{"compound": "LiAlSe2", "space_group": "I-42d", "system": "(110) surface, 4.1 Å thin film", "method": "HSEsol", "theoretical smallest direct gap [eV]": 4.181, "experiment": "bulk LiAlSe2 (Pna21): band gap 3.6 eV (powder, optical band gap)"}
{"compound": "MgHg4Se5", "space_group": "I-4m2", "system": "(100) surface, 8.7 Å thin film", "method": "BEEF-vdW", "theoretical smallest direct gap [eV]": 0.795}
{"compound": "Na2CdGeO4", "space_group": "I-4", "method": "mBEEF", "theoretical smallest direct gap [eV]": 3.029}
{"compound": "AlB2N2P", "space_group": "I-4m2", "method": "DFT-LDA", "theoretical smallest direct gap [eV]": 1.309}
{"compound": "FrLuSe2", "system": "(11-20) film, about 8 Å thick (on the ordered crystal's own axes), with Tl for the outermost Fr", "method": "HSEsol", "theoretical smallest direct gap [eV]": 2.208}
{"compound": "ScNbPt2Sn2", "space_group": "Pmn21", "system": "(100) surface, 4.4 Å thin film", "method": "r2SCAN meta-GGA", "theoretical smallest direct gap [eV]": 0.250}
{"compound": "Ba4SiCl4", "space_group": "C2/m", "system": "(001) surface, 9.7 Å thin film", "method": "r2SCAN meta-GGA", "theoretical smallest direct gap [eV]": 0.673}
{"compound": "Y2CBr2", "space_group": "R-3m", "system": "free-standing 2D crystal, 3-layer", "method": "r2SCAN+D3(BJ)-ATM", "theoretical smallest direct gap [eV]": 1.221}
{"compound": "Cd3ZnSTe3", "space_group": "R3m", "system": "(11-20) surface, 11.0 Å film", "method": "HSE06 hybrid DFT", "theoretical smallest direct gap [eV]": 2.081}
{"compound": "La2WN4", "space_group": "Fddd", "system": "(001) surface, 13.1 Å film", "method": "r2SCAN+SOC", "theoretical smallest direct gap [eV]": 1.587}
{"compound": "BaTeS3", "space_group": "Pnma", "system": "(001) surface, 16.5 Å thin film", "method": "HISS", "theoretical smallest direct gap [eV]": 3.265}
{"compound": "Mg2ZnO3", "space_group": "Ama2", "system": "(010) surface, 11.9 Å thin film", "method": "DFT-LDA", "theoretical smallest direct gap [eV]": 2.119}